First-principles data

2H-molybdenum disulfide (at a (0001) biaxial strain of +3.6%) was studied in HSE, where its calculated widest gap near the Fermi level equals 0.928 eV and its calculated gap between filled and empty levels equals 0.928 eV.
Within PBE+D3, InNaS2 (R-3m) is found to have a calculated widest gap near the Fermi level of 1.880 eV and a calculated gap between filled and empty levels of 1.880 eV. In experiments on InNaS2 (R-3m), the band gap is 2.3 eV.
Within HSE06@PBE, CdZnSSe (P3m1) is found to have a calculated widest gap near the Fermi level of 1.563 eV and a calculated gap between filled and empty levels of 1.563 eV. Experimentally, Cd0.5Zn0.5S0.5Se0.5 (wurtzite, P63mc) has a band gap of 2.43 eV (film, 300 K, optical transmission).
Si substituting for As (site 3 of 4) in Ga5As4Sb (Cm) (1 in 12) was studied in r²SCAN, where its calculated widest gap near the Fermi level equals 0.709 eV and its calculated gap between filled and empty levels equals 0.000 eV.
A neutral missing N atom (site 2 of 8) in ZnMg3Si4N8 (P1) (32-atom supercell) was studied in HSE, where its calculated widest gap near the Fermi level equals 1.745 eV, its calculated gap between filled and empty levels equals 1.022 eV, its net spin moment of the cell equals 1 μB and its largest spin moment on one atom equals 0.075 μB.
A Sc atom occupying a Ti lattice site in GeTiO4 (Cmmm) (1 out of 4) was studied in GGA-PBE, where its calculated widest gap near the Fermi level equals 1.617 eV and its calculated gap between filled and empty levels equals 0.000 eV.
Within DFT-LDA, a 2D sheet of Sn3TiS7Se (remark: doubtful: the result may have an error that comes from the set-up or the analysis) is found to have a calculated widest gap near the Fermi level of 0.486 eV.
Within HSE, AgAlS2 (P3m1) is found to have a calculated widest gap near the Fermi level of 2.883 eV and a calculated gap between filled and empty levels of 2.883 eV. When AgAlS2 (I-42d) is measured, the band gap is 3.19 eV (single crystal, 300 K, thermoreflectance).
Mo2WSi6 (C222) was studied in HSE03, where its calculated widest gap near the Fermi level equals 0.275 eV and its calculated gap between filled and empty levels equals 0.275 eV.
Neutral antisite Ge on the Si sublattice (site 5 of 5) in ordered Ge0.5Si2.5N4 (Pm) (28-atom supercell) was studied in r²SCAN, where its calculated widest gap near the Fermi level equals 4.444 eV and its calculated gap between filled and empty levels equals 4.444 eV.
A neutral missing O atom in gamma-lithium metaborate (32-atom supercell) was studied in PBE0@PBE, where its calculated widest gap near the Fermi level equals 7.214 eV and its calculated gap between filled and empty levels equals 7.214 eV. When undoped LiBO2 (P21/c) is measured, the optical gap is 7.56 eV (vacuum-UV transmission cutoff).
Mg3NH3 (Pm-3m) was studied in HSE06@PBE, where its calculated widest gap near the Fermi level equals 4.420 eV and its calculated gap between filled and empty levels equals 4.420 eV.
V2ScCs3O8 (P-3m1) was studied in r²SCAN0, where its calculated widest gap near the Fermi level equals 5.663 eV and its calculated gap between filled and empty levels equals 5.663 eV.
Within GGA-PBEsol, ordered Sc0.5In0.5N (P4/mmm) is found to have a calculated widest gap near the Fermi level of 0.604 eV and a calculated gap between filled and empty levels of 0.604 eV.
Within GFN1-xTB (tight binding), Bi substituting for Mo in a sheet of WMoS4 (16.7% Bi) is found to have a calculated widest gap near the Fermi level of 0.543 eV and a calculated gap between filled and empty levels of 0.000 eV.
Within HSE, Al2LuScO6 (P-3m1) is found to have a calculated widest gap near the Fermi level of 5.703 eV and a calculated gap between filled and empty levels of 5.703 eV.
Ge substituting for Sb (site 1 of 2) in Al5PAs2Sb2 (Cm) (1 in 6) was studied in GGA-PBEsol, where its calculated widest gap near the Fermi level equals 0.588 eV and its calculated gap between filled and empty levels equals 0.000 eV.
SnSi11 (R3) was studied in GGA-PBE, where its calculated widest gap near the Fermi level equals 0.362 eV and its calculated gap between filled and empty levels equals 0.362 eV.
As substituting for O in SiGeN2O (P21) (25% As) was studied in SCAN, where its calculated widest gap near the Fermi level equals 1.943 eV and its calculated gap between filled and empty levels equals 1.198 eV.
Within HSEsol, a neutral missing Ge atom in GeSi2O6 (C2) (36-atom supercell) is found to have a calculated widest gap near the Fermi level of 3.025 eV, a calculated gap between filled and empty levels of 2.929 eV, a net spin moment of the cell of 4 μB and a largest spin moment on one atom of 0.691 μB.
Within r²SCAN+rVV10, a neutral missing Zr atom (4-fold site) in Zr2N2O (P2_1/m) (40-atom supercell) (remark: doubtful: the moment doesn't fit the electron count, so bands are partly filled on this k-mesh) is found to have a calculated widest gap near the Fermi level of 0.488 eV and a calculated gap between filled and empty levels of 0.000 eV.
A neutral Al interstitial in In2AlPAs2 (Cm) (30-atom cell) was studied in GGA-PBEsol, where its calculated widest gap near the Fermi level equals 0.249 eV and its calculated gap between filled and empty levels equals 0.000 eV.
Within HSE, rock-salt SnSe (Fm-3m) (remark: doubtful: the k-points may have missed a band edge, or a crossing of bands) is found to have a calculated widest gap near the Fermi level of 0.262 eV and a calculated gap between filled and empty levels of 0.262 eV. In the lab, SnSe (orthorhombic layered, Pnma) shows a band gap of 0.98 eV (80 K, optical absorption).
Y2GeSiO7 (Cm) was studied in AM05, where its calculated widest gap near the Fermi level equals 4.571 eV and its calculated gap between filled and empty levels equals 4.571 eV.